Computed values

compound; space group; functional; remark; heat of formation [eV per atom]; measured
CrBa2TeO6; Fm-3m; DFT-r2SCAN; -; -2.29; -
NiYO3; R-3c; MS1; doubtful: it includes the strain energy of another functional's geometry; -2.36; -
EuAg3Ga; I4mm; PET-OMat-S (machine-learned potential); doubtful: it relaxed to a cell whose proportions differ from the given one's by over 8%; -0.26; -
Al5N2P3; Imm2; DFT-HSE06; doubtful: it includes the strain energy of another functional's geometry; -0.84; -
CuCa4; Pm-3m; MS2; -; 0.05; -
NiWTe; P3m1; rVV10; -; 0.67; -
NiWTi2; Fm-3m; TM; -; -0.14; -
MgTe; Fm-3m; DFT-PBEsol; -; -0.82; MgTe (P63mc): formation enthalpy = -208 kJ/mol (powder, tabulated experimental enthalpy)
Al2Te5; I4/m; DFT-PBEsol; -; -0.29; -
AlAuTi; F-43m; RPA@r2SCAN; -; -0.42; -
MoMnTi; Imma; DFT-r2SCAN; doubtful; -0.04; -
VHf3C4; Pm-3m; LAK; -; -0.81; -
ordered Cd0.25Hg0.75Se; I-42m; DFT-r2SCAN; -; -0.38; -
Sn4CuPd2; R-3m; DFT-PBEsol; -; -0.35; -
WTaSi2C4; P3m1; DFT-r2SCAN; -; 0.03; -
ordered RuTa0.5Nb0.5N2; P3m1; SevenNet-l3i5 (machine-learned potential); doubtful: it relaxed to a cell whose proportions differ from the given one's by over 8%; -0.31; -
SnAl2Si3O11; P1; MS1; doubtful: it includes the strain energy of another functional's geometry; -2.66; -
ordered Sc0.4In0.2Al0.4N; I4mm; DFT (LDA); doubtful: it includes the strain energy of another functional's geometry; -1.45; -
Zr3S4Te2; P-3m1; DFT-HSE06; doubtful: it includes the strain energy of another functional's geometry; -1.49; -
MoW4Ta3; Pmm2; DFT-r2SCAN; -; 0.08; -
AlLa3C; Pm-3m; DFT-HSE06; doubtful: it includes the strain energy of another functional's geometry; -0.29; -
In2SSeTe; Cm; DFT-r2SCAN; -; -0.60; -
WLu6O12; R-3; WC; doubtful: it includes the strain energy of another functional's geometry; -3.47; -
Ga2B5As2Sb5; R3m; DFT-r2SCAN; -; 0.29; -
AlInCuLiTeS3; P1; DFT-PBEsol; -; -0.75; -
NiPd2Si6; P-3m1; rSCAN; -; -0.17; -
Ni2CuY3; P4/mmm; BEEF-vdW; -; -0.37; -
BaNaBO3; C2/m; OFR2; -; -2.58; -
SnGaSb; P-3m1; DFT-PBEsol; -; -0.02; -
ScAgCuIn; F-43m; DFT (LDA); doubtful: it includes the strain energy of another functional's geometry; -0.34; -
AlSc3O; Pm-3m; DFT-PBEsol; -; -1.55; -
BaAs2; P2_1/m; DFT-HSE06; doubtful: it includes the strain energy of another functional's geometry; -0.89; -